Simulation summary

## TiS (R-3m)
r2SCAN results
D(E) averaged from about 0.2 eV below to about 0.2 eV above E_F: 0.783 states/eV per atom

## MoCoSi (F-43m)
PBE results
remark: without LO-TO splitting
ω_max(Γ): 318 cm-1

## GeSi3C4 (P3m1), on the lattice of PbSi3C4
GFN1-xTB (tight binding) results
lowest zone-centre optic mode frequency (negative when imaginary): 132.2 cm-1

## ordered WGe0.5Si1.5 (Pm), ε_[001] = -1.5%, uniaxial
r2SCAN results
longest Si bond length in the first coordination shell: 2.692 angstrom
average lateral strain: 0.217 %

## Mg3Al2N4 (C2/c), +2.4% uniaxial deformation along [100], cell otherwise fixed
PET-OMAD-S (machine-learned potential) results
strain-induced change in total energy: 3.206 meV/atom
uniaxial stress (tension positive): 3.752 GPa

## MgO (P6_3mc)
PBE+D4 results
calculated E_g: 3.5 eV
observed: MgO (magnesia, Fm-3m): band gap 7.8 eV

## CuPt-ordered GaP0.5As0.5 (R3m), -1% (0001) biaxial strain
PBEsol results
mean atomic volume: 21 Å³/atom

## rhombohedral LaAlO3 (R-3c)
PBE results
mean atomic volume: 11 Å³/atom
observed: volume 11.05 Å³/atom (diffraction)

## Cs5RbBr6 (P2/m), -2.4% uniaxial deformation along [100], cell otherwise fixed
PBE results
calculated E_g: 4.2 eV

## ordered PbS0.2Te0.8 (I4/mmm), at 1 gigapascals
PBE results
calculated E_g: 0.4 eV

## Zr2Fe3Ga (P6_3/mmc)
r2SCAN results
net magnetization: 0.7 μB/atom

## rhombohedral BaTiO3, ε_[0001] = +1.6%, uniaxial
r2SCANh results
calculated E_g^dir: 4.020 eV
observed: unstrained BaTiO3 (P4mm): smallest direct gap 3.05 eV (298 K, optical absorption)